| Formula | Symmetry | System | Theory | Remark | Result | measured |
|---|---|---|---|---|---|---|
| BeCdGe2As4 | I-4, tetragonal | +2% uniaxial strain along [001], other dimensions held | HSE06 | - | computed smallest valence-to-conduction band gap at the same k-point 0.949 eV; E_strained − E_unstrained 3.058 meV/atom; axial stress under uniaxial loading (tensile positive) 2.166 GPa | - |
| La3P2Te | Immm, orthorhombic | - | HSE06 | without LO-TO splitting | maximum zone-center phonon frequency (no LO-TO splitting) 257 cm⁻¹ | - |
| NiCu intermetallic | R-3m, rhombohedral | - | TM | - | magnetic moment 0.22 μ_B/atom | - |
| NiCu3Ag2 intermetallic | P-3m1, trigonal | - | LDA | - | density of states N(E) averaged over approximately EF ± 0.2 eV 0.444 states/eV per atom | - |
| KAg2 intermetallic | Imma, orthorhombic | - | PET-OMAD-S (machine-learned potential) | without LO-TO splitting | maximum zone-center phonon frequency (no LO-TO splitting) 142 cm⁻¹ | - |
| Mg4AgAl intermetallic | I422, tetragonal | - | LDA | - | formation enthalpy -0.08 eV atom⁻¹ | - |
| ordered Mg0.5Hg0.5Se | P-4m2, tetragonal | +3.6% biaxial strain in the (001) plane, other dimensions held | PBEsol | without LO-TO splitting | maximum zone-center phonon frequency (no LO-TO splitting) 242 cm⁻¹ | - |
| Pd2AuGaSn intermetallic | P3m1, trigonal | - | r2SCAN | - | ρλ along the c-axis 17.93 10⁻¹⁶ Ω m² | - |
| PtAl4Si (platinum aluminum silicide) | P4/mmm, tetragonal | - | HSE12s | - | second-order elastic constant C33 166.7 GPa; second-order elastic constant C44 92.21 GPa; VRH Poisson's ratio 0.269; aggregate compressional wave velocity VP 6.106 km s⁻¹; shear sound speed (polycrystalline) 3.431 km s⁻¹; Debye characteristic temperature from elastic data 439.3 K | - |
| La6MoO12 (lanthanum molybdenum oxide) | R-3, rhombohedral | -0.75% biaxial strain in the (10-10) plane | HSE06 | - | computed smallest valence-to-conduction band gap at the same k-point 3.732 eV | - |
| NaMoAl2F6 | Fm-3m | - | r2SCAN | - | computed VBM–CBM gap 1.24 eV | - |
| SrLaPd6Au4 intermetallic | Immm, orthorhombic | - | PBEsol | without LO-TO splitting | maximum zone-center phonon frequency (no LO-TO splitting) 240 cm⁻¹ | - |
| LuNi4In intermetallic | F-43m, cubic | - | HSE06 | - | computed VBM–CBM gap 0.00 eV | - |
| dizirconium silicide | I4/mcm, tetragonal | - | AM05 | - | formation enthalpy -0.87 eV atom⁻¹ | formation enthalpy -210 kJ/mol (298 K) |
| MoNiGe (molybdenum nickel germanide) | Imma, orthorhombic | - | PET-OMat-S (machine-learned potential) | - | Voigt–Reuss–Hill shear modulus 83.61 GPa; Young's modulus (Voigt–Reuss–Hill average) 219.5 GPa; VRH Poisson's ratio 0.313; aggregate compressional wave velocity VP 5.701 km s⁻¹; shear sound speed (polycrystalline) 2.976 km s⁻¹; Debye characteristic temperature from elastic data 418.1 K | - |
| K2CdGeS4 | C2, monoclinic | on the lattice of K2CdSnS4 | PBEsol | - | lowest Γ-point phonon frequency excluding acoustic modes (imaginary reported as negative) 54.40 cm⁻¹; average ε∞ 4.570; orientationally averaged refractive index in the long-wavelength limit 2.138 | - |
| ordered In0.5Ga0.5S | Pmn21, orthorhombic | - | PBEsol | doubtful: it relaxed to a cell whose proportions differ from the given one's by over 8% | formation enthalpy -0.57 eV atom⁻¹ | - |
| Rh2Ru | Immm | on the lattice of Rh2Ni | r2SCAN | - | density of states N(E) averaged over approximately EF ± 0.2 eV 0.841 states/eV per atom; mean magnitude of the group velocity on the Fermi surface 5.421 10⁵ m/s | - |
| RbHS | P21/m | +1.5% biaxial strain in the (010) plane | r2SCAN | - | computed VBM–CBM gap 3.62 eV | - |
| Zr6PdSb (zirconium palladium antimonide) | Pm-3, cubic | on the lattice of Ti6PdSb | rSCAN | - | computed VBM–CBM gap 0.00 eV | - |
| BeCdZnTe2Se | C2, monoclinic | - | PET-OMat-S+D3(BJ) (machine-learned potential) | - | bulk elastic modulus 53 GPa | - |
| BeCd2O3 (beryllium cadmium oxide) | Imm2, orthorhombic | - | HSE06 | - | computed smallest valence-to-conduction band gap at the same k-point 1.949 eV | - |
| MgLa2TiO6 (magnesium lanthanum titanium oxide) | C2/m, monoclinic | -1.2% uniaxial strain along [001] | PBEsol | without LO-TO splitting | maximum zone-center phonon frequency (no LO-TO splitting) 722 cm⁻¹ | unstrained MgLa2TiO6 (P21/c): highest zone-centre phonon 722.2 cm⁻¹ (powder, Raman) |
| B1 cadmium sulfide | - | +3% uniaxial strain along [001] | PBEsol | without LO-TO splitting | maximum zone-center phonon frequency (no LO-TO splitting) 161 cm⁻¹ | CdS (F-43m): highest zone-centre phonon 246 cm⁻¹ (film, 4.1 nm, 100 K, in situ resonant Raman) |